{"formula": "K-Sc-Ga compound KScGa8", "sg": "C2/m, monoclinic", "xc": "PET-OMat-S (machine-learned potential)", "remark": "without LO-TO splitting", "highest-frequency Γ mode without LO–TO splitting [cm^-1]": 219}
{"formula": "ZrSiO4", "sg": "C2/m", "expt.": "ZrSiO4 (body-centred tetragonal, I41/amd): band gap 6.5 eV (approximate)", "xc": "HSE06", "theoretical energy band gap [eV]": 6.1}
{"formula": "Pt-Cu-Al compound PtCu2Al", "sg": "R3m, rhombohedral", "xc": "r2SCAN", "ΔH_f [eV per atom]": -0.4}
{"formula": "cubic perovskite potassium manganese fluoride", "expt.": "ordered moment 5 μB (perovskite, for Mn)", "xc": "r2SCAN", "highest spin moment of any atom [Bohr magnetons]": 4.580}
{"formula": "Ge4SSe3", "sg": "Pm", "case": "-1% biaxial strain in the (001) plane", "xc": "PBE0", "theoretical min. direct gap [eV]": 2.153}
{"formula": "B1 cesium fluoride", "xc": "revPBE", "hole effective mass (harmonic mean over directions) [m₀]": 2.304}
{"formula": "Fe-Ni-Cu compound FeNi2Cu", "sg": "R3m, rhombohedral", "xc": "MACE-MPA-0 (machine-learned potential)", "frequency of the lowest Γ-point optical mode (negative values denote imaginary frequencies) [cm^-1]": 82.92}
{"formula": "WSSe", "sg": "P-3m1, trigonal", "case": "under uniaxial strain of -0.75% in the [11-20] direction", "xc": "PBE+D3(BJ)", "lattice constant a [angstrom]": 3.213, "lattice parameter c [angstrom]": 12.48, "theoretical density [g/cm3]": 8.812, "mean nearest-neighbor separation [angstrom]": 2.449, "minimum distance from S to its nearest neighbors [angstrom]": 2.409, "maximum first-shell bond length around sulfur [angstrom]": 2.414}
{"formula": "ScYAl2N4 (scandium yttrium aluminum nitride)", "sg": "P-42m, tetragonal", "xc": "rVV10", "remark": "doubtful: it includes the strain energy of another functional's geometry", "ΔH_f [eV per atom]": -1.4}
{"formula": "GaB5N5P", "sg": "Cm, monoclinic", "xc": "GFN1-xTB (tight binding)", "frequency of the lowest Γ-point optical mode (negative values denote imaginary frequencies) [cm^-1]": -32.11}
{"formula": "ordered Cd0.5Zn0.5O", "sg": "P3m1, trigonal", "case": "(0001) in-plane biaxial strain of -1.5%, no out-of-plane cell relaxation", "xc": "HSE06", "theoretical energy band gap [eV]": 0.8}
{"formula": "InGaO3", "sg": "R3c", "expt.": "InGaO3 (β-Ga2O3 type, C2/m): band gap 3.3 eV (approximate)", "xc": "PBE0@PBE", "theoretical min. direct gap [eV]": 3.772}
{"formula": "YScO3", "sg": "R-3", "xc": "PBEsol", "ΔH_f [eV per atom]": -3.6}
{"formula": "TiSiGe", "sg": "Pnma, orthorhombic", "xc": "PBEsol", "theoretical density [g/cm3]": 5.571, "mean nearest-neighbor separation [angstrom]": 2.658, "lattice constant a [angstrom]": 6.854, "length of lattice vector b [angstrom]": 3.042, "lattice parameter c [angstrom]": 8.496, "average nearest-neighbor distance at the 12-coordinate Si site [angstrom]": 2.766}
{"formula": "1T-chromium ditelluride", "sg": "P-3m1, trigonal", "expt.": "a = 3.796, c = 6.026 Å (1.6 K, neutron powder diffraction)", "xc": "rVV10", "lattice constant a [angstrom]": 3.869, "lattice parameter c [angstrom]": 6.168, "theoretical density [g/cm3]": 6.380, "mean nearest-neighbor separation [angstrom]": 2.723}
{"formula": "ZrSSe", "case": "sheet, fixed SnSSe cell", "xc": "LDA", "frequency of the lowest Γ-point optical mode (negative values denote imaginary frequencies) [cm^-1]": 118.1}
{"formula": "PbHf2W2S6", "sg": "P4/mmm", "xc": "revPBE", "electronic density of states near the Fermi level (within about 0.4 eV) [states/eV per atom]": 0.326}
{"formula": "SiSn", "sg": "Amm2", "xc": "PBE", "ΔH_f [eV per atom]": 0.3}
{"formula": "CsPbBr2Cl", "sg": "P4/mmm", "xc": "PBEsol", "electron band mass [m₀]": 0.20}
{"formula": "Eu-Ru-Hg compound Eu10RuHg3", "sg": "P63/mmc, hexagonal", "xc": "PBE+U", "lattice constant a [angstrom]": 10.39, "lattice parameter c [angstrom]": 10.56}
{"formula": "Ba4Cr3O10 (barium chromium oxide)", "sg": "I4/mmm, tetragonal", "xc": "PBE+U", "theoretical gap between occupied and unoccupied bands at the sampled k-points (may overestimate the band gap, reported as 0 below 0.1 eV) [eV]": 0.00}
{"formula": "Sr2HfSnO6", "sg": "P4/mmm", "case": "at 8 GPa", "xc": "PBE", "theoretical energy band gap [eV]": 3.0}
{"formula": "rock-salt CsBr", "sg": "Fm-3m", "case": "-4.5% biaxial strain in the (001) plane", "expt.": "unstrained CsBr (Pm-3m): highest zone-centre phonon 76.39 cm⁻¹ (measured phonon dispersion)", "xc": "PBEsol+D3(BJ)", "remark": "without LO-TO splitting", "highest-frequency Γ mode without LO–TO splitting [cm^-1]": 121}
{"formula": "InGaNAs", "sg": "R3m, rhombohedral", "xc": "PBEsol", "electronic density of states near the Fermi level (within about 0.2 eV) [states/eV per atom]": 0.106}
{"formula": "NaSrP (sodium strontium phosphide)", "sg": "P-62m, hexagonal", "case": "-1% (0001) biaxial strain", "xc": "PBE", "remark": "without LO-TO splitting", "highest-frequency Γ mode without LO–TO splitting [cm^-1]": 239}
{"formula": "thiospinel magnesium thiochromite", "case": "fixed CdCr2S4 cell", "xc": "LAK", "highest spin moment of any atom [Bohr magnetons]": 3.075}
{"formula": "TiTaGe2Si2", "sg": "C2, monoclinic", "xc": "optB88-vdW", "remark": "doubtful: the cell isn't fully relaxed", "electronic density of states near the Fermi level (within about 0.2 eV) [states/eV per atom]": 0.344}
{"formula": "PtCuAl", "sg": "Fmmm", "xc": "SCAN", "remark": "doubtful", "electronic density of states near the Fermi level (within about 0.2 eV) [states/eV per atom]": 0.296}
{"formula": "rock-salt zirconium nitride", "case": "-1% (001) biaxial strain", "xc": "PBEsol", "remark": "without LO-TO splitting", "highest-frequency Γ mode without LO–TO splitting [cm^-1]": 529}
{"formula": "CoMgAl4O8 (cobalt magnesium aluminum oxide)", "sg": "F-43m, cubic", "xc": "PET-OMat-S (machine-learned potential)", "remark": "without LO-TO splitting", "highest-frequency Γ mode without LO–TO splitting [cm^-1]": 738}
{"formula": "Sn4ZnSe5 (tin zinc selenide)", "sg": "I4/mmm, tetragonal", "xc": "PET-OMAD-S (machine-learned potential)", "bulk modulus B [GPa]": 47}
{"formula": "CsVSe2O6", "sg": "Cc, monoclinic", "xc": "PBE+U", "highest spin moment of any atom [Bohr magnetons]": 1.890}